DFT results

[HSE06 hybrid DFT] tetragonal Zn₂Si₁₅P₂S in P4̄m2: heat of formation = -0.15 eV/atom
[strained cells' levels (r²SCAN, without spin-orbit coupling)] cubic MoSBr in F4̄3m, temperature: 900, bands: hse06, carriers: electrons, doping: 19: CBM deformation potential E_def = 2.5 eV
[r2SCAN meta-GGA] monoclinic Ba₃LaAlTiO₈ in Pc: volume per atom = 16.5 Å^3/atom
[Boltzmann equation in r²SCAN+U] tetragonal LiWOF₄ in P4/n, temperature: 300: mean relative phonon linewidth at 300 K (r2SCAN+U) = 4.5 %, proportion of κ_lat due to intermode phonon tunnelling at 300 K (Boltzmann transport, r²SCAN+U) = 14.84 %
[HSE06 hybrid DFT] orthorhombic magnesium tetraboride (MgB₄) in Pnma: volume per atom = 8.8 Å^3/atom; vs measured: volume 9.04 Å³/atom (diffraction)
[strained cells' levels (r²SCAN, without spin-orbit coupling)] trigonal CsPbSb in P3m1, temperature: 600, bands: hse06, carriers: holes, doping: 19: DP constant for holes = 0.3 eV
[r²SCAN+rVV10, from the optical spectrum] tetragonal Mg₂Cu₂SnGe in P4̄m2: plasma frequency of the Drude term = 6.80 eV
[r2SCAN meta-GGA] YTa3O9 in P21/m: magnetic moment = 0.00 μ_B/atom